Computed values

Ruddlesden-Popper Ba2ZrO4 (space group I4/mmm), at 3 GPa
functional: B3LYP
computed smallest direct gap: 5.189 eV

cubic CdCl₃Cs
functional: HSE06
computed smallest direct gap: 3.642 eV
lab value: CdCl3Cs (P63/mmc): optical gap 4.75 eV (optical absorption)

Cs2H2FCl3 (space group Fmm2), -2.4% uniaxial strain along [100]
functional: AM05
computed smallest direct gap: 5.102 eV

Cl₆RbV (space group R-3)
functional: DD-PBE0
computed smallest direct gap: 2.468 eV

Ag3NbS2TeSe (space group Cm), +2% biaxial strain in the (001) plane, other dimensions held
functional: WC
computed smallest direct gap: 1.723 eV

Y4GeO8 (space group C2/m)
functional: HSE06
computed smallest direct gap: 4.717 eV

Ba4Tl3InSb4 (space group Cm)
functional: HSE06
computed smallest direct gap: 1.285 eV

Sr2Y2AgAuSe6 (space group Amm2)
functional: r2SCAN0
computed smallest direct gap: 3.290 eV

HfO₄Sn (space group I-4m2), +1.6% biaxial strain in the (110) plane, other dimensions held
functional: HSE06
computed smallest direct gap: 4.868 eV

ordered Ga₀.₅Al₀.₅P₀.₅Sb₀.₅ (space group P-4m2), at 6 GPa
functional: LDA+SOC
remark: doubtful: the gap is so narrow that the bands may be crossed or inverted
computed smallest direct gap: 0.137 eV

ordered Ga₀.₅Al₀.₅P₀.₇₅Sb₀.₂₅ (space group C2), at 3 GPa
functional: HSE06
computed smallest direct gap: 1.736 eV

AlGaSe₅ (space group I-4), at 1.5 GPa
functional: HSE06
computed smallest direct gap: 2.468 eV

ordered MgS₀.₂₅Te₀.₇₅ (space group Cm), +2% biaxial strain in the (001) plane
functional: PBEsol+D3(BJ)
computed smallest direct gap: 1.794 eV

zincblende AsGa
functional: N12-SX
computed smallest direct gap: 1.384 eV
lab value: band gap 1.42 eV (cubic, direct)

BaSrMgMoO6 (space group F-43m)
functional: r2SCANh
computed smallest direct gap: 3.335 eV

MgAg2GeSe4 (space group I-42m)
functional: r2SCANh
computed smallest direct gap: 1.214 eV

TiSiC2 (space group P63mc), at 20 GPa
functional: PBEsol
computed smallest direct gap: 0.913 eV

AlGa₂NP₂ (space group I-4m2), +1.5% uniaxial strain along [001]
functional: r2SCAN+rVV10
computed smallest direct gap: 0.906 eV

ordered Mg₀.₅Zn₀.₅S (space group I-42d), +2% uniaxial strain along [110]
functional: HISS
computed smallest direct gap: 4.421 eV
energy relative to the unstrained cell: 1.893 meV/atom
uniaxial stress, positive in tension: 1.437 GPa

Be₄CsP₃ (space group P4/mmm), +1% uniaxial strain along [100]
functional: HSE06
computed smallest direct gap: 1.524 eV

ZnWO4 (space group P2/c), -1% uniaxial strain along [010]
functional: DD-RSH-CAM
computed smallest direct gap: 5.782 eV

Ca₂O₈Pb₃ (space group C2/m)
functional: LDA
computed smallest direct gap: 1.402 eV

O₃PdTe (space group P2₁/m), -0.5% biaxial strain in the (001) plane
functional: evGW0@r2SCAN
computed smallest direct gap: 2.264 eV

SrSc2S4 (space group I422)
functional: r2SCAN+D3(BJ)-ATM
computed smallest direct gap: 2.071 eV